Calculations on Ga<sub>2</sub>InScO<sub>6</sub> (space group R3) with SevenNet-l3i5 (machine-learned potential) yield an elastic modulus C<sub>44</sub> of 65.08 GPa, a VRH Poisson's ratio of 0.322, a longitudinal acoustic velocity (polycrystalline average) of 6.878 km/s, a S-wave velocity of the polycrystalline material of 3.522 km/s and a Debye temperature Θ<sub>D</sub> from the average sound velocity of 523.1 K. Calculations on wurtzite SiC with DFT-PBE yield a mean atomic volume of 11 Å³ per atom. In experiments on it, the volume is 10.34 Å³/atom (diffraction). Calculations on ZnSiS<sub>3</sub> (space group Cc) (+3% [001] uniaxial strain) with SevenNet-l3i5 (machine-learned potential) yield an E<sub>strain</sub> of 3.909 meV per atom and a uniaxial tensile stress (negative in compression) of 1.960 GPa. Calculations on WTiNa<sub>2</sub>O<sub>6</sub> (space group P4/mmm) with LAK (remark: doubtful: it includes the strain energy of another functional's geometry) yield a formation enthalpy of -2.6 eV/atom. With DFT-PBE, we obtain for rutile GeO<sub>2</sub> a K<sub>0</sub> of 202 GPa. Measurements on it find a bulk modulus of 258 GPa (rutile, K' assumed 7). With BLYP, we obtain for Zr10Pb7 (space group P-31m) (remark: doubtful: it includes the strain energy of another functional's geometry) a formation enthalpy of -0.1 eV/atom. With DFT-r2SCAN, we obtain for TaZr<sub>3</sub>C<sub>4</sub> (space group Pm-3m) a mean atomic volume of 12 Å³ per atom. With DFT-PBEsol, we obtain for Mg2ZnO3 (space group C2/m) (-2% biaxial strain in the (001) plane) a mean atomic volume of 9 Å³ per atom. Calculations on PbSiBi<sub>2</sub> (space group P3m1) with PET-MAD-S 1.6 (machine-learned potential) yield a mean atomic volume of 38 Å³ per atom. With CHGNet 0.3.0 (machine-learned potential), we obtain for NbTaS<sub>2</sub>F<sub>4</sub> (space group P4/mmm) (-1% [100] uniaxial strain) a mean atomic volume of 20 Å³ per atom. With PBE+D2, we obtain for MoSeTe (space group Pm) (remark: doubtful: it includes the strain energy of another functional's geometry) a formation enthalpy of -0.4 eV/atom. Calculations on CoRhAs (space group Pnma) with DFT-PBE yield a mean atomic volume of 13 Å³ per atom. Experiment gives it a volume of 12.99 Å³/atom (diffraction). With DFT (LDA), we obtain for TiHfPb<sub>2</sub>O<sub>6</sub> (space group P4mm) (+3% biaxial strain parallel to (001), zero out-of-plane strain) a computed bandgap of 2.3 eV. Calculations on NiCuAl (space group I4mm) (-1% biaxial strain in the (100) plane) with DFT-PBE yield a computed bandgap of 0.0 eV. Calculations on SnMoSe<sub>4</sub> (space group P-6m2) with PBE+D3(BJ) yield a formation enthalpy of -0.3 eV/atom. Calculations on Ga<sub>6</sub>In<sub>2</sub>Se<sub>5</sub>S<sub>3</sub> (space group P3m1) with PBE+D3(BJ) yield an effective mass of electrons of 0.13 m₀.